Calculated properties

GGA-PBE run on W2Mo2Te5Se3, sheet (remark: doubtful: it includes the strain energy of another functional's geometry) finished: formation energy = -0.29 eV per atom
HSE run on BAlP2 (R3m), (11-20) surface, 7.0 Å film finished: ionization potential = 5.84 eV
HSE run on rutile germanium oxide(100) slab (P42/mnm, tetragonal), 11.1 Å film finished: calculated band gap = 3.86 eV [experiment: bulk GeO2 (rutile, P42/mnm): band gap = 4.68 eV]
GGA-PBE run on tetragonal RhPt(110) slab (P4/mmm, tetragonal), 9.6 Å film finished: work function = 5.45 eV
CHGNet 0.3.0 (machine-learned potential) run on rhombohedral MnVO3 (R3c, rhombohedral) finished: highest zone-centre vibration of the computed cell = 493.0 cm⁻¹
GGA-PBEsol run on wolframite-type indium orthotantalate(001) slab, 10.3 Å film finished: electron affinity = 4.06 eV
DFT-LDA run on MnP-type platinum monogermanide(100) slab, 11.4 Å film (remark: doubtful) finished: density of states within about 0.2 eV of the Fermi level = 0.308 states/eV per atom
DFT-LDA run on KBa3Ru2O9 (P63/mmc) finished: calculated gap between filled and empty levels = 0.000 eV
GGA-PBE run on MgSn5O6, atomically thin sheet (remark: doubtful) finished: electron affinity = 2.71 eV
HSE06@PBE run on orthorhombic InGaN2(100) slab (Pmn21, orthorhombic), 5.1 Å film finished: ionization potential = 6.14 eV
r²SCAN run on triclinic CdHg5Te6 (P1, triclinic), Bi-for-Te substitution (site 6 of 6), 16.7% Bi finished: calculated widest gap near the Fermi level = 0.204 eV, calculated gap between filled and empty levels = 0.000 eV
optB88-vdW run on Ti3CN2 (Immm) finished: calculated band gap = 0.00 eV
GGA-PBEsol run on FePd (R-3m), neutral Fe-on-Pd antisite, 32-atom cell, Fe-rich finished: formation energy = 0.33 eV
GGA-PBE run on MgSnCTe, thin film exposing the (11-20) face, about 8 Å thick (on the ordered crystal's own axes), with Se for the outermost Te finished: mean distance to the nearest neighbour = 2.278 Å, height between the outermost atoms = 6.694 Å, distance from a replaced site to the nearest atom of the rest of the film = 2.589 Å
PBE0@PBE run on hexagonal Ga2TeSe (P-6m2, hexagonal) finished: calculated widest gap near the Fermi level = 1.410 eV, calculated gap between filled and empty levels = 1.410 eV [experiment: GaTe0.5Se0.5 (alloy, monoclinic, C2/m): band gap = 1.8 eV (nanostructure, photoluminescence)]
DFT-LDA run on trigonal ScAgSn (P31m, trigonal), neutral Sn monovacancy (next to 6 Ag and 3 Sc), 27-atom cell finished: density of states within about 0.4 eV of the Fermi level = 0.415 states/eV per atom
GFN1-xTB (tight binding) run on orthorhombic Mo3ReS8 (Pmm2, orthorhombic), Cl-for-S substitution (site 4 of 4), 1 in 16 (remark: doubtful: it relaxed to a cell whose proportions differ from the given one's by over 8%) finished: density of states within about 0.4 eV of the Fermi level = 0.337 states/eV per atom
GGA-PBE run on monoclinic Sr4CuCoN4(100) slab (C2/m, monoclinic), 6.2 Å film (remark: doubtful: it includes the strain energy of another functional's geometry) finished: surface energy = 0.69 J/m²
GGA-PBEsol run on orthorhombic Ag2GeO3 (silver metagermanate) (Pmmn, orthorhombic), (100)-oriented surface, 4.6 Å film finished: work function = 5.35 eV
GGA-PBEsol run on tetragonal EuCo2As2(101) slab (I4/mmm, tetragonal), 11.1 Å film finished: mean distance to the nearest neighbour = 2.395 Å, distance between the film's outermost nuclei = 10.17 Å, shortest distance between two atoms = 2.199 Å
PBE+D3(BJ) run on H2P2ZrO6 (P-3m1) finished: lattice constant a = 5.486 Å, lattice constant c = 5.353 Å, density = 2.989 g/cm³, mean distance to the nearest neighbour = 1.534 Å, mean spacing of the layers = 5.354 Å [experiment: a = 5.418, c = 5.579 Å (diffraction)]
GGA-PBE run on rhombohedral Ti2CN(11-20) slab (R-3m, rhombohedral), 6.1 Å film finished: mean distance to the nearest neighbour = 2.009 Å, distance between the film's outermost nuclei = 4.584 Å, shortest distance between two atoms = 1.977 Å
MACE-MPA-0 (machine-learned potential) run on monoclinic HfZrS2Te2 (Pm, monoclinic), neutral Zr antisite on the Hf site (site 2 of 2), 24-atom cell, from the pure elements (remark: doubtful: it includes the strain energy of another functional's geometry) finished: formation energy = -0.01 eV
AM05 run on monoclinic VMoH(010) slab (Cm, monoclinic), 6.3 Å film finished: density of states within about 0.2 eV of the Fermi level = 0.689 states/eV per atom
MACE-MPA-0 (machine-learned potential) run on orthorhombic W2GeSi3 (Imma, orthorhombic) finished: shear modulus (Hill average) = 184.4 GPa, Young's modulus (Hill average) = 452.5 GPa
r²SCAN run on rhombohedral TiTaCN(11-20) slab (R3m, rhombohedral), 7.7 Å film finished: work function = 3.52 eV
GGA-PBE run on alpha-caesium chloride, neutral Cl self-interstitial, 32-atom cell finished: net spin moment of the cell = 1 μB, largest spin moment on one atom = 0.229 μB
HSE06@PBE run on hexagonal zinc(II) selenide(10-10) slab, 10.5 Å film finished: calculated smallest direct gap = 2.575 eV [experiment: bulk ZnSe (wurtzite, P63mc): band gap = 2.8 eV (300 K, direct)]
GGA-PBE run on monoclinic HfZrO4 (hafnium zirconate) (P21, monoclinic), (100)-oriented surface, 5.1 Å film finished: ionization potential = 7.33 eV
GGA-PBEsol run on cubic Cs2NbSbO6 (Fm-3m, cubic) finished: bulk modulus = 162 GPa
GGA-PBEsol run on orthorhombic IrCo2 (Immm, orthorhombic) (remark: doubtful) finished: lattice constant a = 2.571 Å, lattice constant b = 3.533 Å, lattice constant c = 7.498 Å, density = 15.12 g/cm³, mean distance to the nearest neighbour = 2.499 Å, shortest distance between two atoms = 2.499 Å
PBE+D3(BJ) run on 2H-vanadium(IV) sulfide, atomically thin sheet, 2 layers finished: cleavage energy = 0.57 J/m²